{"compound": "AgGa", "space_group": "P-6m2", "method": "DFT-r2SCAN", "average volume per atom [Å³/atom]": 17.0, "experiment": "AgGa (Pm-3m): volume 15.94 Å³/atom (diffraction)"}
{"compound": "MnRuNiGa", "space_group": "I-4m2", "method": "PET-OMat-S (machine-learned potential)", "average volume per atom [Å³/atom]": 13.0}
{"compound": "CdS", "space_group": "P42/mnm", "method": "DFT-r2SCAN", "average volume per atom [Å³/atom]": 26.7, "experiment": "CdS (F-43m): volume 24.81 Å³/atom (diffraction)"}
{"compound": "FePd", "space_group": "I41/amd", "system": "(001) in-plane biaxial strain of -0.5%", "method": "PET-OMat-S (machine-learned potential)", "average volume per atom [Å³/atom]": 13.8}
{"compound": "2H-Si", "method": "DFT-r2SCAN", "average volume per atom [Å³/atom]": 20.1, "experiment": "Si (Fd-3m): volume 20.02 Å³/atom (diffraction)"}
{"compound": "CaAg4P2", "space_group": "R-3m", "method": "DFT-r2SCAN", "average volume per atom [Å³/atom]": 18.8}
{"compound": "LaCoCu2", "space_group": "R3m", "method": "WC", "average volume per atom [Å³/atom]": 17.1}
{"compound": "TiZrCN", "space_group": "R3m", "method": "r2SCAN+SOC", "average volume per atom [Å³/atom]": 11.2}
{"compound": "Ni6Ge2Si", "space_group": "P-62m", "system": "(0001) in-plane biaxial strain of -1%", "method": "PET-OMat-S (machine-learned potential)", "average volume per atom [Å³/atom]": 11.8}
{"compound": "HfNb3CN3", "space_group": "P3m1", "method": "DFT-PBEsol", "average volume per atom [Å³/atom]": 10.8}
{"compound": "Ag2CuSnS4", "space_group": "I-4", "method": "HSE12s", "average volume per atom [Å³/atom]": 22.5}
{"compound": "AuAl", "space_group": "P6/mmm", "method": "EAM (force field)", "average volume per atom [Å³/atom]": 20.5}
{"compound": "Cd2Si", "space_group": "Fm-3m", "method": "DFT-HSE06", "average volume per atom [Å³/atom]": 22.3}
{"compound": "NaCdPO4", "space_group": "I-4", "method": "DFT-PBEsol", "average volume per atom [Å³/atom]": 15.5, "experiment": "NaCdPO4 (Pna21): volume 12.71 Å³/atom (diffraction)"}
{"compound": "Al2BiSbTe4", "space_group": "P2/m", "system": "at 1 GPa", "method": "TM", "average volume per atom [Å³/atom]": 26.2}
{"compound": "AgCuZnSiTe4", "space_group": "I-4", "method": "DFT-r2SCAN", "average volume per atom [Å³/atom]": 28.2}